{"formula": "Cu3Mg(OH)6Cl2", "sg": "P-3m1", "xc": "r2SCAN+U", "incompressibility [GPa]": 48}
{"formula": "RbTaO3 (rubidium tantalate)", "sg": "R3m", "xc": "r2SCAN", "volume [Å³/atom]": 13.2, "experimental value": "RbTaO3 (C2/m): volume = 16.53 Å³/atom (diffraction)"}